PBE predicts that Au5 Sr1 [P6/mmm, #191] (under uniaxial strain of -0.75% in the [0001] direction) has a lowest optical phonon at the zone centre (negative if imaginary) of 41.07 cm⁻¹. PW91 predicts that a sheet of CdZnF4 (+3.6% uniaxial strain along a shortest lattice vector, other dimensions held) has a mean electron mass of 0.55 electron masses. PBEsol+U gives F5 Li2 Mn1 [C2/c, #15] (under uniaxial strain of -1% in the [010] direction) (remark: not the ground state) a net moment of 0.50 μB per atom. LDA gives Ba1 Cl1 P1 Sr1 [P4/mmm, #123] a density of states within about 0.2 eV of the Fermi level of 0.151 states/eV per atom and a mean Fermi velocity of 2.784 10⁵ m/s. r2SCAN predicts that MnVAlO4 [Imma] has a largest spin moment on one atom of 4.460 μB. GFN1-xTB (tight binding) gives Al4 As3 P1 [I-42m, #121] a lowest optical phonon at the zone centre (negative if imaginary) of 67.46 cm⁻¹. r2SCAN gives Ba2 Hf1 O6 Zr1 [Fm-3m, #225] an energy of formation of -3.63 eV per atom. GFN1-xTB (tight binding) gives Ge7 Sn1 [Cm, #8] (under 0.5 GPa) a computed band gap of 0.00 eV. Experiment gives Ge7 Sn1 (alloy, Fd-3m) a band gap of 0.46 eV (film, 295 K, photoluminescence peak). PBEsol gives Ga4 Pb1 Sn3 [I-42m, #121] a volume of 23.2 Å³ per atom. PET-OMAD-S+D3(BJ) (machine-learned potential) gives cubic CsCdCl3 ((001)-plane biaxial strain: +2%) a volume of 28.1 Å³ per atom. When unstrained CsCdCl3 (Pm-3m) is measured, the volume is 28.12 Å³/atom (diffraction). r2SCAN gives Bi3 Ge4 Sb1 Te10 [Pm, #6] (remark: doubtful) an energy of formation of -0.10 eV per atom. PET-OMat-S (machine-learned potential) predicts that O4 V1 Zr1 [P-4m2, #115] (remark: without LO-TO splitting) has a top optical phonon of 645 cm⁻¹. PBE gives Al2 Ga1 In1 O6 [R3, #146] (+1% (0001) biaxial strain, out-of-plane dimension fixed) an energy relative to the unstrained cell of 2.882 meV/atom and a mean in-plane stress, positive in tension of 4.963 GPa. WC gives NbRu [P4/mmm] (-1% uniaxial strain along [110]) a density of states within about 0.2 eV of the Fermi level of 1.151 states/eV per atom and a mean Fermi velocity of 4.709 10⁵ m/s. rev-vdW-DF2 predicts that rock-salt ScN [Fm-3m, #225] has a density of states within about 0.2 eV of the Fermi level of 0.024 states/eV per atom, a shear modulus (Hill average) of 163.9 GPa, a Young's modulus (Hill average) of 389.6 GPa, an elastic constant C11 of 419.6 GPa, an elastic constant C12 of 103.0 GPa and an elastic constant C44 of 167.7 GPa. PBEsol gives GaAlAs2 [P2/m] a volume of 23.4 Å³ per atom.